Within r²SCAN, tetragonal Mn3FeNi2 (P4/mmm, No. 123) (-1.5% biaxial strain in the (110) plane) is found to have a calculated energy gap of 0.00 eV.

Zr4AuIn3 (P4/mmm) was studied in SevenNet-l3i5 (machine-learned potential) (remark: without LO-TO splitting), where its ω_max(Γ) equals 146 1/cm.

Within HSE, trigonal Ag2LaAs2 (P-3m1, No. 164) is found to have a mean atomic volume of 23.4 Å³ per atom.

Within GGA-PBEsol, CoNiZnGe (I-4m2) is found to have an elastic tensor component C13 of 179.0 GPa, an elastic tensor component C33 of 210.6 GPa, an elastic tensor component C44 of 96.36 GPa, a VRH Poisson's ratio of 0.365, a longitudinal wave speed cL in a polycrystal of 5.385 km s⁻¹ and a vt (polycrystal) of 2.485 km s⁻¹.

In4AlN5 (Imm2) (+1.2% uniaxial strain along [010]) was studied in GFN1-xTB (tight binding), where its minimum optical phonon frequency ω_min at the Γ point (imaginary modes negative) equals 61.52 1/cm.

Within r²SCAN, In3Ga2AlSb6 (P3m1) (remark: without LO-TO splitting) is found to have an ω_max(Γ) of 313 1/cm.

rhombohedral InCu2Sn4 (R-3m, No. 166) was studied in SevenNet-0 (machine-learned potential), where its minimum optical phonon frequency ω_min at the Γ point (imaginary modes negative) equals 33.16 1/cm.

trigonal CsLiPbF6 (P312, No. 149) was studied in r²SCAN, where its static relative permittivity equals 5.6.

Within vdW-DF-C09, rhombohedral Li2LuO6I (R-3, No. 148) (at 8 GPa) is found to have a calculated energy gap of 1.97 eV.

Al4PtNi (Cmmm) was studied in PBEsol+DMFT, where its max. long-lived d moment (PM state) equals 0.074 Bohr magnetons, its largest equal-time local magnetic moment of any d shell equals 0.950 Bohr magnetons and its quasiparticle mass enhancement equals 1.085.

defect chalcopyrite HgIn2Se4 was studied in LDA, where its heat of formation equals -0.42 eV per atom.

When unstrained Fe0.5Ni0.5 (alloy, Fm-3m) is measured, the saturation moment per atom is 1.65 μB (magnetisation). Within GGA-PBEsol, L10 NiFe (P4/mmm, No. 123) (+1.5% biaxial strain in the (110) plane) is found to have a net magnetization of 1.60 μB per atom.

Within PET-MAD-S 1.6 (machine-learned potential), orthorhombic V3Ru (Cmcm, No. 63) is found to have a heat of formation of -0.31 eV per atom.

Experimentally, HfO2 (monoclinic, P21/c) at ambient pressure has a highest zone-centre phonon of 774 cm⁻¹ (highest Raman-active mode, Raman spectroscopy). Within PET-OMAD-S (machine-learned potential), anatase HfO2 (I41/amd) (at 12 GPa) (remark: without LO-TO splitting) is found to have an ω_max(Γ) of 699 1/cm.

monoclinic ordered In0.5Al0.5P0.5As0.5 (Cm, No. 8) was studied in GGA-PBEsol (remark: doubtful), where its mean clamped-ion dielectric constant equals 10.55 and its n∞ (orientational average) equals 3.248.

Within r²SCAN, Pd3O4 (Cmmm) is found to have an electronic DOS in a window of about ±0.4 eV centered on the Fermi energy of 0.450 states/eV per atom and a highest phonon frequency at q = 0 for the cell used in the calculation of 549.0 1/cm.

Within LDA, cubic TiTaCu2 (Fm-3m, No. 225) is found to have a minimum optical phonon frequency ω_min at the Γ point (imaginary modes negative) of 132.0 1/cm.

orthorhombic Ba2Ir2RhAuB4 (C222, No. 21) was studied in r²SCAN, where its electronic DOS in a window of about ±0.2 eV centered on the Fermi energy equals 0.339 states/eV per atom.

Within HSE, rhombohedral Mg2CdSn2Te5 (R3m, No. 160) is found to have a calculated energy gap of 0.71 eV.

rhombohedral WV2TaC4 (R3m, No. 160) was studied in r²SCAN, where its mean atomic volume equals 9.9 Å³ per atom.

Within HSE, triclinic SnPb2O4 (P1, No. 1) is found to have a calculated energy gap of 2.88 eV.

In the lab, InGaO3 (P63/mmc) shows a volume of 11.42 Å³/atom (diffraction). hexagonal InGaO3 was studied in LDA, where its mean atomic volume equals 11.4 Å³ per atom.

hexagonal LaSbAs (P-6m2, No. 187) was studied in HSEsol, where its calculated energy gap equals 0.00 eV.

orthorhombic Pb2SnSe3 (Imm2, No. 44) was studied in LDA, where its mean atomic volume equals 26.6 Å³ per atom.

Within r²SCAN, NiWO4 (P2/c) (+1.5% biaxial strain in the (100) plane) (remark: not the ground state) is found to have a minimum optical phonon frequency ω_min at the Γ point (imaginary modes negative) of 91.23 1/cm.

Within r²SCAN, BeHgZnS3 (Imm2) (+1.5% biaxial strain in the (100) plane) is found to have an E_strain of 3.966 meV/atom and an average in-plane stress (σxx + σyy)/2 (tensile > 0) of 2.146 GPa.

Within r²SCAN, trigonal InBNP (P3m1, No. 156) (at 10 GPa) is found to have a minimum optical phonon frequency ω_min at the Γ point (imaginary modes negative) of 129.4 1/cm.

Within HSE, monoclinic Y2Se3 (C2/m, No. 12) (-1.5% biaxial strain in the (001) plane) is found to have a mean atomic volume of 28.3 Å³ per atom.

Within GGA-PBEsol, tetragonal Hf4TaW3Si4 (I-42m, No. 121) (-2.25% biaxial strain in the (001) plane) (remark: without LO-TO splitting) is found to have an ω_max(Γ) of 390 1/cm.

Within r²SCAN, monoclinic ordered K0.5Na0.5NbO3 (Pm, No. 6) (-2.25% biaxial strain in the (001) plane) (remark: without LO-TO splitting) is found to have an ω_max(Γ) of 887 1/cm.

hexagonal ScZr2Ga6 (P6/mmm, No. 191) was studied in LAK (remark: doubtful: it includes the strain energy of another functional's geometry), where its heat of formation equals -0.53 eV per atom.

CsMgSbBr6 (P312) (at 1.5 GPa) was studied in GGA-PBEsol (remark: doubtful: it relaxed to a cell whose proportions differ from the given one's by over 8%), where its minimum optical phonon frequency ω_min at the Γ point (imaginary modes negative) equals -27.21 1/cm.